DFT results

Sc2BiAlO6 (space group R3, #146), [0001] axis strained uniaxially by -1% by r2SCAN meta-GGA -> calculated smallest direct gap 2.879 eV
Pb3CdTe4 (space group P4/mmm, #123) by DFT (PBEsol) -> energy relative to the Imma order 6.223 meV/atom
PtLiSi (space group F-43m) by r2SCAN meta-GGA (remark: without LO-TO splitting) -> top optical phonon 432 cm⁻¹
orthorhombic SiSe2 (space group Ibam), +3% biaxial strain in the (100) plane by PBEsol+D3(BJ) -> mean electron mass 0.73 electron masses
InGaAsSb (space group Pmm2, #25), -1.6% equibiaxial strain in (100) by PET-OMat-S (machine-learned potential) -> volume 29.2 Å³ per atom
thallium hexachlorostannate (space group Fm-3m, #225), -2.4% equibiaxial strain in (001) by DFT-LDA -> volume 23.6 Å³ per atom [measured: unstrained Tl2SnCl6 (Fm-3m): volume 27.53 Å³/atom (diffraction)]
Rb2AgTaS4 (space group Fddd, #70), at the lattice parameters of Cs2AgTaS4 by r2SCAN meta-GGA (remark: doubtful) -> mean electron mass 1.50 electron masses
CdHgSTe (space group P3m1, #156), [0001] axis strained uniaxially by -1.2% by DFT (PBEsol) -> mean transverse strain 0.383 %
Si3GeSn2 (space group Cm), -1.5% uniaxial strain along [001] by DFT (PBEsol) -> lattice constant a 21.37 Å, lattice constant b 4.148 Å, lattice constant c 7.059 Å, density 4.438 g/cm³, mean distance to the nearest neighbour 2.449 Å, shortest distance from Sn to its first shell of neighbours 2.527 Å
Zn6SnO8 (space group Fm-3m, #225) by DFT-LDA -> volume 10.2 Å³ per atom
TiBr3, sheet, -0.75% biaxial strain in its plane by DFT-LDA -> work function 4.99 eV
ordered Ga0.5Al0.5Sb (space group R3m, #160), under +3.38% shear between [1-100] and [11-20] by r2SCAN meta-GGA -> energy relative to the unstrained cell 3.755 meV/atom, shear stress 1.221 GPa
LaInGa2S6 (space group P4/mmm, #123) by SevenNet-l3i5 (machine-learned potential) (remark: doubtful: it relaxed to a cell whose proportions differ from the given one's by over 8%) -> energy of formation -0.66 eV per atom
LaRu2Ge2 (space group I4/mmm) by MACE-MPA-0 (machine-learned potential) -> volume 19.3 Å³ per atom
Pb2ZrSnO6 (space group P4/mmm), at 8 GPa by DFT-LDA -> mean electron mass 0.26 electron masses
Mg2ZrSnO6 (space group P4/mmm, #123) by SevenNet-l3i5 (machine-learned potential) -> energy of formation -1.95 eV per atom
Si5C3 (space group Cm, #8), -0.8% equibiaxial strain in (001) by r2SCAN meta-GGA -> density of states within about 0.2 eV of the Fermi level 0.108 states/eV per atom, energy relative to the unstrained cell 1.547 meV/atom, mean in-plane stress, positive in tension -2.155 GPa
ordered Hg0.5Zn0.5Se (space group P3m1, #156) by DFT (PBEsol) (remark: without LO-TO splitting) -> top optical phonon 208 cm⁻¹
In2GaAs3 (space group I-4m2) by DFT (PBE) -> lowest optical phonon at the zone centre (negative if imaginary) 49.19 cm⁻¹
Sb6STe8, 2D sheet, both in-plane lattice constants changed by +0.8% by DFT (PBEsol) -> calculated smallest direct gap 0.805 eV
rutile-type ruthenium(IV) oxide, P = 1.5 GPa by DFT (PBEsol) -> calculated band gap 0.00 eV [measured: RuO2 (rutile, P42/mnm) at ambient pressure: band gap 0 eV (metallic, no gap)]
PbY2Ta2O9 (space group I4/mmm, #139), P = 4 GPa by r2SCAN meta-GGA -> lattice constant a 3.904 Å, lattice constant c 24.14 Å, density 8.044 g/cm³, mean distance to the nearest neighbour 2.072 Å, mean distance from the Pb site to its 12 nearest neighbours 2.769 Å
Li2NiO2F (space group C2/m) by r2SCAN meta-GGA -> largest spin moment on one atom 0.860 μB
NaTiSSe (space group Pmm2), +3% biaxial strain in the (001) plane by PET-OMat-S (machine-learned potential) -> volume 27.6 Å³ per atom